Calculations on monoclinic CdZn3O4 [#6] with LDA yield a theoretical widest gap near the Fermi level of 0.279 eV and a theoretical gap between filled and empty levels of 0.279 eV. Experimentally, CdZn3O4 (alloy, P63mc) has a band gap of 2.46 eV (film, near-band-edge luminescence).

With HSE03, we obtain for a neutral Ga vacancy in a sheet of InGaSe2 (48-atom cell) a theoretical widest gap near the Fermi level of 1.456 eV and a largest spin moment on one atom of 0.116 μB.

Calculations on Ge2SiN4 [Pm] with AM05 yield a theoretical widest gap near the Fermi level of 2.945 eV and a theoretical gap between filled and empty levels of 2.945 eV.

Calculations on a neutral O vacancy (3-fold site) in tetragonal YInV2O8 [#82] (24-atom cell) with PBEsol (remark: doubtful: the moment doesn't fit the electron count, so bands are partly filled on this k-mesh) yield a theoretical widest gap near the Fermi level of 1.806 eV and a theoretical gap between filled and empty levels of 0.000 eV.

With r2SCAN, we obtain for a substitutional Ge impurity at the Ga site in orthorhombic GaAl2P3 [#44] (under -2% of biaxial strain in the (100) plane ({110} on the underlying cubic axes), 1 in 5) a theoretical widest gap near the Fermi level of 1.447 eV and a theoretical gap between filled and empty levels of 0.000 eV.

Calculations on trigonal MgCd2Hg3Te6 [#156] with r2SCAN (remark: doubtful) yield a theoretical widest gap near the Fermi level of 0.246 eV.

Calculations on a substitutional Ca impurity at the Mg site in tetragonal MgMnTe2 [#115] (1 in 8) with PBE yield a theoretical widest gap near the Fermi level of 1.740 eV and a theoretical gap between filled and empty levels of 1.740 eV.

With HSE06@PBE, we obtain for zinc-blende GaN [F-43m] a theoretical widest gap near the Fermi level of 3.239 eV and a theoretical gap between filled and empty levels of 3.239 eV. Experiment gives it a band gap of 3.3 eV (cubic).

With PW91, we obtain for orthorhombic Ga2AlPAs2 [#44] a theoretical widest gap near the Fermi level of 1.071 eV and a theoretical gap between filled and empty levels of 1.071 eV.

Calculations on a neutral S vacancy in trigonal Mg2STe [#156] (36-atom cell) with PBEsol yield a theoretical widest gap near the Fermi level of 1.499 eV and a theoretical gap between filled and empty levels of 1.499 eV.

Calculations on a substitutional Sb impurity at the Se site in orthorhombic Cd3Se2Te [#36] (1 in 12) with PBE (remark: doubtful: the moment doesn't fit the electron count, so bands are partly filled on this k-mesh) yield a theoretical widest gap near the Fermi level of 0.265 eV and a theoretical gap between filled and empty levels of 0.000 eV.

Calculations on Te substituting for As (next to 4 Al) in GaAl2PAs2 [P3m1] (1 in 8) with rSCAN yield a theoretical widest gap near the Fermi level of 1.441 eV and a theoretical gap between filled and empty levels of 0.000 eV.

Calculations on trigonal WMoSe2Te2 [#156] with HSE06 yield a theoretical widest gap near the Fermi level of 1.049 eV and a theoretical gap between filled and empty levels of 1.049 eV.

Calculations on calcite-type InBO3 with HSE06@PBE yield a theoretical widest gap near the Fermi level of 4.315 eV and a theoretical gap between filled and empty levels of 4.315 eV. Experimentally, it has a band gap of 5.4 eV (powder).

With PW91, we obtain for trigonal Mo2SSe3 [#156] (under -0.75% of biaxial strain in the (0001) plane) a theoretical widest gap near the Fermi level of 0.671 eV and a theoretical gap between filled and empty levels of 0.671 eV.

With LDA, we obtain for a substitutional Pb impurity at the Tl site in rhombohedral TlPF6 [#166] (under -1% of biaxial strain in the (0001) plane (on the ordered crystal's own axes), 1 in 4) a theoretical widest gap near the Fermi level of 4.570 eV and a theoretical gap between filled and empty levels of 0.285 eV.

With r2SCAN+D3(BJ), we obtain for orthorhombic LiGe2N3 [#36] a theoretical widest gap near the Fermi level of 3.539 eV and a theoretical gap between filled and empty levels of 3.539 eV. Experimentally, it has a band gap of 3.9 eV (powder, diffuse reflectance).

Calculations on cubic MoSBr [#216] with LDA yield a theoretical widest gap near the Fermi level of 0.684 eV and a theoretical gap between filled and empty levels of 0.684 eV.

With r2SCAN, we obtain for P substituting for S (next to 1 Cd and 3 Zn) in Cd3Zn2S3Se2 [Cm] (1 in 9) a theoretical widest gap near the Fermi level of 1.564 eV and a theoretical gap between filled and empty levels of 0.000 eV.

With HSEsol, we obtain for a sheet of GaAlTe2 (under -0.8% of biaxial strain in its plane) a theoretical widest gap near the Fermi level of 2.449 eV and a theoretical gap between filled and empty levels of 2.449 eV.

Calculations on hexagonal Ge3Si3N8 [#174] with RPBE+D3 yield a theoretical widest gap near the Fermi level of 3.058 eV and a theoretical gap between filled and empty levels of 3.058 eV.

With HSE06@PBE, we obtain for orthorhombic WMoSe4 [#51] a theoretical widest gap near the Fermi level of 1.220 eV and a theoretical gap between filled and empty levels of 1.220 eV. In the lab, Mo0.5W0.5Se2 (monolayer, P63/mmc) shows an optical gap of 1.65 eV (monolayer, 12 K, photoluminescence).

With HSE06, we obtain for a substitutional Br impurity at the Se site in hexagonal Al2SeS [#187] (1 in 8) a theoretical widest gap near the Fermi level of 1.168 eV and a theoretical gap between filled and empty levels of 0.000 eV.

With vdW-DF, we obtain for a neutral N vacancy (site 8 of 8) in Al3Ta3N8 [Pm] (42-atom cell) a theoretical widest gap near the Fermi level of 0.462 eV and a theoretical gap between filled and empty levels of 0.000 eV.